Computed values

## HfTiO4 (space group P21), +1% uniaxial strain along [100]
DFT (PBE) results
remark: doubtful
conduction-band effective mass: 4.34 mₑ

## cadmium tin magnesium oxide (CdSnMgO3) (space group Pmm2), under 12 GPa pressure
DFT (PBE) results
computed band gap E_g: 0.00 eV

## lithium tantalum niobium oxide (Li2TaNbO6) (space group P4/m), under 20 GPa pressure
PW91 results
remark: doubtful
reciprocal of the direction-averaged inverse hole effective mass: 0.691 mₑ

## B20 NiSi (space group P213)
optB86b-vdW results
D(E) averaged from about 0.2 eV below to about 0.2 eV above E_F: 0.339 states/eV per atom

## SnGeS2 (space group P4/mmm)
PET-OMAD-S (machine-learned potential) results
C44: 14.31 GPa
Hill-averaged Poisson ratio: 0.319
longitudinal acoustic velocity (polycrystalline average): 4.615 km/s
transverse wave speed c_T in a polycrystalline solid: 2.381 km/s
θ_D from elastic constants: 285.9 K

## nickel cobalt silicide (NiCoSi4) (space group R-3m)
DFT (PBE) results
V/N: 13.1 A^3/atom

## BiSbSeTe2, freestanding sheet, +3.2% in-plane uniaxial strain perpendicular to the shortest lattice vector
RPBE+D3 results
remark: doubtful
E_vac − E_CBM: 4.61 eV

## barium titanium ruthenium oxide (Ba2TiRuO6) (space group Amm2)
DFT (PBE) results
a: 8.092 Å
b lattice parameter: 5.673 Å
unit-cell edge length c: 5.677 Å
D_calc: 6.621 g/cm3
average distance from each atom to its closest neighbor: 2.139 Å

## intermetallic Ti2AgCu (space group P4mm), -0.75% biaxial strain parallel to (001)
DFT (PBEsol) results
remark: doubtful: it includes the strain energy of another functional's geometry
E_strained − E_unstrained: -1.781 meV atom⁻¹

## magnesium cadmium mercury selenide (MgCdHgSe3) (space group P3m1), +0.8% biaxial strain parallel to (11-20)
DFT (PBEsol) results
V/N: 27.9 A^3/atom

## PtTiSTe3, freestanding sheet, under an in-plane biaxial strain of -0.75%
DFT (PBE) results
D(E) averaged from about 0.2 eV below to about 0.2 eV above E_F: 0.263 states/eV per atom

## rubidium potassium silver oxide (Rb3K3Ag2O2) (space group P-4m2)
DFT (PBE) results
D_calc: 3.037 g/cm3
average distance from each atom to its closest neighbor: 2.975 Å
a: 5.544 Å
unit-cell edge length c: 11.06 Å
mean distance d_avg of the 12 nearest atoms from the Ag site: 3.917 Å

## Na3AlGeSe (space group Ima2)
HSE06@PBE results
computed smallest direct gap: 1.234 eV

## ZrGe2N4 (space group R3m)
mBJ results
conduction-band effective mass: 0.19 mₑ

## sodium palladium carbide (Na2PdC2) (space group P-3m1), -1% biaxial strain parallel to (0001)
HSE06@PBE results
remark: doubtful: the k-points may have missed a band edge, or a crossing of bands
computed band gap E_g: 1.64 eV
lab value: unstrained Na2PdC2 (P-3m1): smallest direct gap = 2.09 eV (powder, diffuse reflectance)

## TiF3 (titanium trifluoride) (space group R-3c), constrained to the InF3 lattice
DFT (PBE) results
net magnetization: 0.25 μB per atom